DFT results

[TPSS] orthorhombic Fe2Co3PdNi2 intermetallic (space group Pmm2): net magnetic moment = 1.52 μB/atom
[RPBE] perovskite RbMnF3 (space group Pm-3m): net magnetic moment = 0.00 μB/atom
[MACE-MPA-0 (machine-learned potential)] Pb2SnTiO6 (space group Pm): formation energy = -2.00 eV/atom
[PBE] orthorhombic thallium gallium diselenide (space group I222), +2% uniaxial strain along [010]: volume = 27.8 Å³/atom; vs experimental value: unstrained TlGaSe2 (I4/mcm): volume 26.01 Å³/atom (diffraction)
[PBE] rhombohedral ordered LiTa0.5Nb0.5O3 (space group R3), +1.6% uniaxial strain along [0001]: mean transverse strain = -0.405 %
[rigid-ion Morse (force field)] GeSiO4 (space group I-4m2): lowest optical phonon at the zone centre (negative if imaginary) = 250.6 cm⁻¹
[PBE+D3(BJ)] monoclinic ordered CsCdSbSe0.5S2.5 (space group Cm) (remark: doubtful: it includes the strain energy of another functional's geometry): formation energy = -0.69 eV/atom
[SevenNet-l3i5 (machine-learned potential)] hexagonal HfMo2N3 (hafnium molybdenum nitride) (space group P-6m2): formation energy = -0.73 eV/atom
[GW (G0W0@PBE)] orthorhombic ordered SrZr0.5Ti0.5O3 (space group Amm2): computed band gap = 3.93 eV
[PET-OMat-S (machine-learned potential)] face-centered cubic cobalt: volume = 10.9 Å³/atom; vs experimental value: volume 11.17 Å³/atom (diffraction)
[r²SCAN+rVV10] ZrPtSe2Te2 (space group P2/m) (remark: doubtful: it includes the strain energy of another functional's geometry): formation energy = -0.76 eV/atom
[PBEsol] α-LiGaO2 (space group R-3m): mean electron effective mass = 0.40 m_e
[PBEsol+SOC] L12 ScPd3 (space group Pm-3m): density of states within about 0.2 eV of the Fermi level = 0.662 states/eV per atom, mean Fermi velocity = 3.611 10⁵ m/s
[GFN1-xTB (tight binding)] tetragonal ordered Sn0.25Ge0.75 (space group P-4m2), Pmm2 order: energy relative to the P-4m2 order = 0.000 meV/atom
[PBEsol] trigonal lanthanum yttrium oxide (space group P3m1), +1% biaxial strain in the (0001) plane: energy relative to the unstrained cell = 2.213 meV/atom, mean in-plane stress, positive in tension = 2.526 GPa
[PET-OMat-S+D3(BJ) (machine-learned potential)] C-type yttria, -1% biaxial strain in the (001) plane: energy relative to the unstrained cell = 2.032 meV/atom, mean in-plane stress, positive in tension = -2.219 GPa
[PET-OMAD-S (machine-learned potential)] monoclinic HfTi2VSi8 (hafnium titanium vanadium silicide) (space group Pm): volume = 14.1 Å³/atom
[PBE] orthorhombic ordered K0.5Li0.5TaO3 (space group Pmm2), +0.8% uniaxial strain along [010]: volume = 13.0 Å³/atom
[LDA] Sc2InAlN4 (space group P2/m): bulk modulus = 226 GPa
[PBE] trigonal LaAgZnAs2 (lanthanum silver zinc arsenide) (space group P3m1): lowest optical phonon at the zone centre (negative if imaginary) = 62.86 cm⁻¹
[GFN1-xTB (tight binding)] orthorhombic boron nitride (space group Fmm2), -3.6% biaxial strain in the (010) plane (remark: without LO-TO splitting): highest zone-center phonon frequency = 1486 cm-1; vs experimental value: unstrained BN (hexagonal, P63/mmc): highest zone-centre phonon 1370 cm⁻¹ (Lorentz oscillator parameters from literature infrared data)
[Stillinger-Weber (force field)] trigonal Cd6S5Se (space group P3m1): shear modulus (Hill average) = 39.60 GPa, Young's modulus (Hill average) = 97.31 GPa, elastic constant C11 = 114.6 GPa, elastic constant C12 = 34.52 GPa, elastic constant C13 = 30.09 GPa, elastic constant C33 = 119.1 GPa
[rev-vdW-DF2] hexagonal TaReS4 (tantalum rhenium sulfide) (space group P-6m2): volume = 18.5 Å³/atom
[r²SCAN+rVV10] monoclinic ordered CuIn0.5Ga0.5O2 (space group P2/m): computed smallest direct gap = 0.934 eV